When NpIr2Si2 [P4/nmm, tetragonal] (+0.75% uniaxial strain along [001]) is calculated with r²SCAN (remark: not the ground state), the mean atomic volume is 17 Å³/atom.
We ran GGA-PBEsol on HfAu4Ag [C2/m, monoclinic] and found that its mean atomic volume is 18 Å³/atom.
When Sc3Ni4Zn2 [C2/m, monoclinic] is calculated with r2SCAN+rVV10, the mean atomic volume is 14 Å³/atom.
We ran GFN1-xTB (tight binding) on In2Ga3P5 [Cm, monoclinic] and found that its mean atomic volume is 24 Å³/atom.
We ran GGA-PBEsol on Pb2Zn2S3Te [R3m, rhombohedral] and found that its mean atomic volume is 27 Å³/atom.
We ran HSE06+D3 on Mo3S4Se2 [Cm, monoclinic] and found that its mean atomic volume is 18 Å³/atom.
When HfZr3Ti4Ge4 [Amm2, orthorhombic] is calculated with r²SCAN, the mean atomic volume is 18 Å³/atom.
When PbGe14Si [P3m1, trigonal] is calculated with PET-OMat-S (machine-learned potential), the mean atomic volume is 25 Å³/atom.
When Co5Mn3 [Pmm2, orthorhombic] is calculated with GGA-PBEsol, the mean atomic volume is 10 Å³/atom.
When V5Al2C3 [R-3m] is calculated with SevenNet-l3i5 (machine-learned potential), the mean atomic volume is 11 Å³/atom.
We ran r²SCAN on Hf2RhPd3 [P4mm, tetragonal] and found that its mean atomic volume is 17 Å³/atom.
When sodium hexafluorostannate [P-31m, trigonal] is calculated with HSE, the mean atomic volume is 14 Å³/atom.
We ran r²SCAN on gamma-molybdenum monocarbide [P-6m2, hexagonal] (+0.75% biaxial strain in the (0001) plane) and found that its mean atomic volume is 10 Å³/atom.
When RuPd3 [Pm-3m, cubic] is calculated with PET-OMat-S (machine-learned potential), the mean atomic volume is 15 Å³/atom.
When Au2SnSb2 [R-3m, rhombohedral] (+1.5% biaxial strain in the (0001) plane) is calculated with DFT-LDA, the mean atomic volume is 23 Å³/atom.
When PtSTe [F-43m, cubic] is calculated with mBEEF, the mean atomic volume is 25 Å³/atom.
We ran PET-OMAD-S+D3(BJ) (machine-learned potential) on MgZnS2 [Pmc21, orthorhombic] (-3.6% uniaxial strain along [010]) and found that its mean atomic volume is 20 Å³/atom.
We ran PET-OMAD-S+D3(BJ) (machine-learned potential) on TlGaSeTe [R3m, rhombohedral] and found that its mean atomic volume is 28 Å³/atom.
When TaV2C2 [Cmc21, orthorhombic] is calculated with r²SCAN, the mean atomic volume is 11 Å³/atom.
We ran r²SCAN on PuOs2 [Fd-3m] (remark: doubtful) and found that its mean atomic volume is 18 Å³/atom. In experiments on PuOs2 (Fd-3m), the volume is 17.79 Å³/atom (diffraction).
We ran r2SCAN+rVV10 on FrTlMnF5 [Pmmm, orthorhombic] and found that its mean atomic volume is 20 Å³/atom.
We ran GFN1-xTB (tight binding) on NbCo3Si4 [R3, rhombohedral] and found that its mean atomic volume is 13 Å³/atom.
When TaTi2SiC4 [P3m1, trigonal] (-4.5% biaxial strain in the (10-10) plane) is calculated with GGA-PBEsol, the mean atomic volume is 12 Å³/atom.
When CdB2C8N8 [P-3m1] is calculated with PET-MAD-S 1.6+D3(BJ) (machine-learned potential), the mean atomic volume is 16 Å³/atom.